{"compound": "MgSnSe₂", "space_group": "R3̄m, No. 166", "method": "PET-OMat-S (machine-learned potential)", "remark": "without LO-TO splitting", "top zone-centre optical mode [cm⁻¹]": 220}
{"compound": "Sn₂LaKO₆", "space_group": "P4/mmm, No. 123", "system": "biaxial ε∥ = -1%, (110) plane", "method": "GGA-PBE", "(110) out-of-plane strain [%]": 0.713}
{"compound": "Cu3In5Sn3Sb", "space_group": "Amm2", "system": "+1.6% uniaxial strain along [010]", "method": "GGA-PBEsol", "unit cell dimension a [Å]": 4.460, "unit-cell edge length b [Å]": 9.448, "lattice parameter c [Å]": 13.30, "crystallographic density Dx [g/cc]": 7.365, "average nearest-neighbor distance [Å]": 2.735, "shortest center-to-vertex distance in the In coordination polyhedron [Å]": 2.691}
{"compound": "silver(I) chloride (AgCl)", "space_group": "P6₃mc, No. 186", "method": "LDA", "calculated electronic band gap [eV]": 1.00, "experimental value": "AgCl (Fm-3m): band gap = 3.0 eV"}
{"compound": "Ni₂CoRu", "space_group": "Cc, No. 9", "system": "+2.4% strain along the [100] axis, no transverse cell relaxation", "method": "SevenNet-l3i5 (machine-learned potential)", "energy relative to the unstrained structure [meV/atom]": 6.709, "σ_uniaxial (tensile > 0) [GPa]": 7.431}
{"compound": "B2 nickel monoaluminide", "space_group": "Pm3̄m, No. 221", "method": "LDA", "bulk elastic modulus [GPa]": 182, "experimental value": "bulk modulus = 166 GPa"}
{"compound": "gallium(III) antimonide (GaSb)", "space_group": "I4̄m2, No. 119", "system": "at p = 1 GPa", "method": "r²SCAN", "V/N [A^3/atom]": 23.0}
{"compound": "Zn₅Hg₂CdS₈", "space_group": "Pm, No. 6", "method": "LDA", "V/N [A^3/atom]": 20.7}
{"compound": "Al4Sb3As", "space_group": "Amm2", "method": "HSE", "calculated electronic band gap [eV]": 1.02}
{"compound": "rock-salt strontium sulphide", "method": "GGA-PBE", "low-frequency dielectric constant": 11.9, "experimental value": "static permittivity = 9.4"}
{"compound": "TiSiC₂", "space_group": "R3m, No. 160", "system": "at the lattice parameters of NbSiC₂", "method": "AM05", "calculated electronic band gap [eV]": 1.14}
{"compound": "ScInZn₃O₆", "space_group": "R3m, No. 160", "system": "[112̄0] axis strained uniaxially by +2%", "method": "TPSS", "calculated minimum vertical band gap [eV]": 1.124}
{"compound": "Ga₅InAs₅Sb", "space_group": "P3m1, No. 156", "system": "biaxial ε∥ = -1.2%, (0001) plane", "method": "LDA", "calculated electronic band gap [eV]": 0.00}
{"compound": "ThCr2Si2-type SrPd2Sb2", "space_group": "I4/mmm", "system": "+0.75% biaxial strain in the (001) plane", "method": "GGA-PBEsol", "density of states N(E) averaged over approximately EF ± 0.2 eV [states/eV per atom]": 0.371, "energy relative to the unstrained structure [meV/atom]": 0.874, "direction-averaged in-plane stress σip (positive for tension) [GPa]": 0.779}
{"compound": "Mo₃NbS₈", "space_group": "Pmm2, No. 25", "system": "applied [100]–[001] shear of +3%", "method": "MS2", "density of states N(E) averaged over approximately EF ± 0.4 eV [states/eV per atom]": 0.227}
{"compound": "MnB4", "space_group": "Immm", "system": "spins ferromagnetic", "method": "LDA", "unit cell dimension a [Å]": 2.905, "unit-cell edge length b [Å]": 4.555, "lattice parameter c [Å]": 5.302, "crystallographic density Dx [g/cc]": 4.646, "average nearest-neighbor distance [Å]": 1.758, "experimental value": "MnB4 (monoclinic): density = 4.45 g/cm³ (theoretical density from lattice)"}
{"compound": "TiSn₂S₃Se₃", "system": "2D sheet", "method": "HSE", "remark": "doubtful", "ionization energy [eV]": 6.39}
{"compound": "Cd8S4Se3Te", "space_group": "P3m1", "method": "r²SCAN", "V/N [A^3/atom]": 27.9}
{"compound": "AlBN₂", "space_group": "P3m1, No. 156", "system": "under biaxial strain of -2.4% in the (0001) plane, other dimensions fixed", "method": "GGA-PBE", "energy relative to the unstrained structure [meV/atom]": 18.23, "direction-averaged in-plane stress σip (positive for tension) [GPa]": -15.31}
{"compound": "Cd₅Cu₂", "space_group": "P6₃/mmc, No. 194", "system": "[0001] axis strained uniaxially by +1.5%", "method": "GGA-PBE", "density of states N(E) averaged over approximately EF ± 0.4 eV [states/eV per atom]": 0.261}
{"compound": "carbon (C)", "space_group": "Cmcm, No. 63", "method": "r²SCAN", "crystallographic density Dx [g/cc]": 3.255, "average nearest-neighbor distance [Å]": 1.524, "unit cell dimension a [Å]": 2.507, "unit-cell edge length b [Å]": 7.034, "lattice parameter c [Å]": 8.340, "minimum nearest-neighbour distance for C [Å]": 1.517, "experimental value": "C (phase not stated): density = 3.5 g/cm³ (293 K, higher of two allotrope values)"}
{"compound": "ScCu2InO4", "space_group": "P-3m1", "system": "+3% biaxial strain in the (0001) plane", "method": "r²SCAN", "V/N [A^3/atom]": 13.9}
{"compound": "calcium lanthanum sulphide (CaLa₂S₄)", "space_group": "I4̄2d, No. 122", "system": "biaxial ε∥ = -1%, (001) plane", "method": "GGA-PBEsol", "conduction-band effective mass [mₑ]": 0.52}
{"compound": "Ge₃SiO₈", "space_group": "P2/m, No. 10", "system": "biaxial ε∥ = +2%, (100) plane", "method": "rigid-ion Morse (force field)", "energy relative to the unstrained structure [meV/atom]": 11.99, "direction-averaged in-plane stress σip (positive for tension) [GPa]": 10.26}